{"compound": "Sc2F3Br3", "space_group": "R3", "method": "PBE+D3(BJ)", "remark": "doubtful", "hole mass (harmonic mean over directions) [m_e]": 0.962}
{"compound": "CoNi5O6", "space_group": "P-3m1", "system": "+2.4% biaxial strain in the (0001) plane, other dimensions held", "method": "SCAN", "net magnetic moment [μB/atom]": 0.08}
{"compound": "Pb2TiSnO6", "space_group": "Pmm2", "system": "-1% biaxial strain in the (001) plane", "method": "DFT-PBE", "theoretical smallest direct gap [eV]": 1.831}
{"compound": "fcc Ag", "system": "at 2 GPa", "method": "DFT-PBEsol", "lattice constant a [Å]": 4.031, "density [g/cm³]": 10.94, "mean distance to the nearest neighbour [Å]": 2.850, "shortest distance from Ag to its first shell of neighbours [Å]": 2.850, "longest distance from Ag to its first shell of neighbours [Å]": 2.850, "change in volume [%]": -1.592, "experiment": "Ag (cubic close-packed, Fm-3m) at ambient pressure: density 10.5 g/cm³; Ag (fcc, Fm-3m) at ambient pressure: a = 4.1 Å (298 K)"}
{"compound": "Ba2ZrSnO6", "space_group": "P4/mmm", "method": "rigid-ion Morse (force field)", "bulk modulus [GPa]": 167}
{"compound": "ordered Al1.5Ga0.5S3", "space_group": "R3", "method": "DFT-r2SCAN", "mean electron effective mass [m_e]": 0.58}
{"compound": "BaPbSn2O6", "space_group": "P4/mmm", "system": "+1% uniaxial strain along [100]", "method": "DFT-PBEsol", "lattice constant c [Å]": 8.185, "density [g/cm³]": 8.095, "mean distance to the nearest neighbour [Å]": 2.218, "shortest distance from Sn to its first shell of neighbours [Å]": 2.025, "longest distance from Sn to its first shell of neighbours [Å]": 2.074, "mean transverse strain [%]": -0.242}
{"compound": "double perovskite Ba2MgWO6", "space_group": "Fm-3m", "method": "DFT-PBE", "lowest optical phonon at the zone centre (negative if imaginary) [cm⁻¹]": 112.5, "mean electronic relative permittivity": 4.508, "long-wavelength refractive index (mean over directions)": 2.123, "birefringence (extraordinary less ordinary index)": 0.000}
{"compound": "CdZn2O3", "space_group": "Cm", "system": "+1.5% uniaxial strain along [100]", "method": "DFT-PBEsol", "remark": "doubtful: the gap is so narrow that the bands may be crossed or inverted", "theoretical band gap [eV]": 0.14}
{"compound": "Sr4CrTaO8", "space_group": "Cmmm", "method": "DFT-r2SCAN", "largest spin moment on one atom [μB]": 2.790}
{"compound": "NaNbO2", "space_group": "R-3m", "method": "DFT-PBE", "density of states within about 0.2 eV of the Fermi level [states/eV per atom]": 0.356, "energy relative to the P3m1 structure [meV/atom]": -373.9}
{"compound": "Ba2TiPbO6", "space_group": "Amm2", "system": "-1.5% uniaxial strain along [100]", "method": "DFT-PBEsol", "lattice constant a [Å]": 7.996, "lattice constant b [Å]": 5.952, "lattice constant c [Å]": 6.030, "density [g/cm³]": 7.241, "mean distance to the nearest neighbour [Å]": 2.112, "shortest distance from Ti to its first shell of neighbours [Å]": 1.823}
{"compound": "bcc Ta", "system": "at 10 GPa", "method": "PET-OMAD-S (machine-learned potential)", "volume [Å³/atom]": 16.8, "experiment": "Ta (Im-3m) at ambient pressure: volume 18.06 Å³/atom (diffraction)"}
{"compound": "Al2NP", "space_group": "P3m1", "system": "-2% biaxial strain in the (11-20) plane", "method": "DFT-PBE", "energy relative to the unstrained cell [meV/atom]": 9.113, "mean in-plane stress, positive in tension [GPa]": -4.817}
{"compound": "SrCd2Ag", "space_group": "P4/mmm", "method": "PBE+D3(BJ)", "mean Fermi velocity [10⁵ m/s]": 5.727}
{"compound": "Ca2BiTaO6", "space_group": "P4/mmm", "method": "DFT-r2SCAN", "volume [Å³/atom]": 14.9}
{"compound": "NbV2Si6", "space_group": "C222", "method": "BLYP", "density of states within about 0.2 eV of the Fermi level [states/eV per atom]": 0.510}
{"compound": "InCu3O2", "space_group": "Pmma", "method": "DFT-PBE", "volume [Å³/atom]": 16.2}
{"compound": "Ir3Co5", "space_group": "Fmm2", "method": "SevenNet-0 (machine-learned potential)", "bulk modulus [GPa]": 240}
{"compound": "CdMg2CoO4", "space_group": "Pm", "method": "PET-OMat-S (machine-learned potential)", "shear modulus (Hill average) [GPa]": 34.53, "Young's modulus (Hill average) [GPa]": 93.70, "Poisson's ratio (Hill average)": 0.357, "longitudinal speed of sound in a polycrystal [km/s]": 5.933, "transverse speed of sound in a polycrystal [km/s]": 2.798, "elastic Debye temperature [K]": 395.0}
{"compound": "TaMo5", "space_group": "P2/m", "method": "EAM (force field)", "lowest optical phonon at the zone centre (negative if imaginary) [cm⁻¹]": 101.0}
{"compound": "ordered Sn0.5Ge0.5Se0.5Te0.5", "space_group": "Pmm2", "method": "DFT-PBEsol", "lowest optical phonon at the zone centre (negative if imaginary) [cm⁻¹]": 29.20}
{"compound": "GeBi2S2Te2", "space_group": "R3m", "method": "vdW-DF-cx", "hole mass (harmonic mean over directions) [m_e]": 0.431}
{"compound": "La3ScO6", "space_group": "P3m1", "method": "DFT-PBEsol", "remark": "doubtful: it includes the strain energy of another functional's geometry", "formation energy [eV/atom]": -3.38}